With RPBE, we obtain for the titanium platinum silicide Ti<sub>3</sub>PtSi<sub>4</sub> (Pm, No. 6) a volume of 15.2 Å3/atom.

Calculations on Ti<sub>2</sub>GeSi<sub>3</sub> (C2, No. 5) with LDA yield a DOS within ~0.2 eV of E<sub>F</sub> of 0.364 states/eV per atom.

Calculations on GaInSc<sub>4</sub>Al<sub>2</sub>N<sub>8</sub> (Cmmm, No. 65) with LDA (remark: doubtful: it includes the strain energy of another functional's geometry) yield a formation enthalpy of -1.47 eV atom⁻¹.

Calculations on colquiriite-type CrCaLiF<sub>6</sub> (strained +4.5% in shear between [1-100] and [0001]) with PBEsol yield a maximum site-projected spin moment of 2.348 μ_B, an E(ε) − E(0) of 3.518 meV atom⁻¹ and a τ of 2.058 GPa.

With PBEsol, we obtain for WN (Fm-3m) a DOS within ~0.2 eV of E<sub>F</sub> of 0.589 states/eV per atom, an average Fermi velocity of 9.074 10⁵ m/s and an energy relative to wurtzite of 315.6 meV atom⁻¹.

With PBEsol, we obtain for the barium lead titanium oxide BaPbTi<sub>2</sub>O<sub>6</sub> (Amm2, No. 38) ((001) in-plane biaxial strain of +1.5%) an a-axis length of 7.967 angstrom, a length of lattice vector b of 5.720 angstrom, a unit-cell parameter c of 5.643 angstrom, a crystallographic density D<sub>x</sub> of 6.926 g/cc, a mean distance to the closest neighbouring atom of 2.032 angstrom and a shortest center-to-vertex distance in the Ti coordination polyhedron of 1.856 angstrom.

With PBE, we obtain for Al3P2As (P3m1) (-1.2% uniaxial strain along [0001]) a lowest Γ-point phonon frequency excluding acoustic modes (imaginary reported as negative) of 77.68 1/cm, a mean high-frequency relative permittivity of 8.522, an orientationally averaged refractive index in the long-wavelength limit of 2.919 and an optical birefringence (extraordinary minus ordinary) of -0.019.

With PBEsol, we obtain for rutile VO<sub>2</sub> (P4<sub>2</sub>/mnm, No. 136) a DOS within ~0.2 eV of E<sub>F</sub> of 0.515 states/eV per atom, a spin polarisation near the Fermi level of 92.45 % and a maximum site-projected spin moment of 1.015 μ_B.

With LDA, we obtain for the gallium aluminum oxide GaAlO<sub>3</sub> (Cm, No. 8) ((010) in-plane biaxial strain of -3%) (remark: doubtful) a directionally averaged hole effective mass (harmonic mean) of 0.996 m_0.

With PBE, we obtain for rutile TiO<sub>2</sub> (P4<sub>2</sub>/mnm, No. 136) a directionally averaged hole effective mass (harmonic mean) of 3.256 m_0, a Hill shear modulus of 109.1 GPa, a Hill Young's modulus E<sub>H</sub> of 278.4 GPa, a single-crystal elastic constant C11 of 258.0 GPa and a single-crystal elastic constant C12 of 169.0 GPa. In experiments on it, the shear modulus is 110 GPa (rutile, 298 K), the Young's modulus is 283 GPa (rutile, ceramic), the C11 is 284.2 GPa (rutile, single crystal, 100 K) and the C12 is 176 GPa (rutile, single crystal, 293 K). In experiments on TiO2 (anatase, I41/amd), the hole mass is 0.8 m_e.

With PBE, we obtain for the platinum nickel silicide Pt<sub>5</sub>NiSi<sub>3</sub> (Amm2, No. 38) ((001) in-plane biaxial strain of -3%) a calculated band gap E<sub>g</sub> of 0.00 eV.

With PBE, we obtain for HfNiSi (F-43m) (-1.5% biaxial strain in the (001) plane) a volume of 15.8 Å3/atom.

With PET-MAD-S 1.6 (machine-learned potential), we obtain for the hafnium zirconium titanium nitride HfZr<sub>2</sub>TiN<sub>4</sub> (C2/m, No. 12) a lowest Γ-point phonon frequency excluding acoustic modes (imaginary reported as negative) of 131.4 1/cm.

With HSE06@PBE, we obtain for δ-GaSe (under uniaxial strain of +1% in the [11-20] direction) a calculated minimum direct energy gap of 1.597 eV. As measured, GaSe (P63mc) has a band gap of 2.3 eV (film, 3 layers, 77 K, scanning tunnelling spectroscopy).

With PBE+D3(BJ), we obtain for Hf<sub>4</sub>SSe<sub>6</sub>Te (P3m1, No. 156) (under uniaxial strain of +1.5% in the [1-100] direction) an avg. transverse strain ε<sub>T</sub> of -0.244 %.

With MACE-MPA-0+D3(BJ) (machine-learned potential), we obtain for orthorhombic NbPO5 (Pnma) a volume of 15.1 Å3/atom. Experimentally, it has a volume of 14.25 Å³/atom (diffraction).

Calculations on the tungsten tin telluride WSn<sub>3</sub>Te<sub>8</sub> (P-6m2, No. 187) with rVV10 yield a lowest Γ-point phonon frequency excluding acoustic modes (imaginary reported as negative) of -38.18 1/cm.

Calculations on the titanium vanadium silicide TiVSi<sub>4</sub> (Amm2, No. 38) ((010) in-plane biaxial strain of +1.2%) with PBEsol yield a volume of 13.5 Å3/atom.

Calculations on Ti<sub>2</sub>CO<sub>2</sub> (I-4m2, No. 119) with B3LYP yield a calculated band gap E<sub>g</sub> of 2.47 eV.

With LDA, we obtain for WNi (P4/mmm) (remark: without LO-TO splitting) a highest Γ-point phonon frequency of 232 1/cm.

With r2SCAN, we obtain for Ni4SiGe3 (Pm) a DOS within ~0.2 eV of E<sub>F</sub> of 0.265 states/eV per atom.

Calculations on a sheet of WSSe with MACE-MPA-0 (machine-learned potential) (remark: without LO-TO splitting) yield a highest Γ-point phonon frequency of 399 1/cm.

With r2SCAN, we obtain for cubic PbCsBr<sub>3</sub> (Pm-3m, No. 221) a volume of 42.0 Å3/atom. When it is measured, the volume is 40.45 Å³/atom (diffraction).

With PBEsol, we obtain for Cd<sub>3</sub>TeS<sub>2</sub> (Cmc2<sub>1</sub>, No. 36) (under uniaxial strain of +3.6% in the [100] direction) a calculated minimum direct energy gap of 0.831 eV.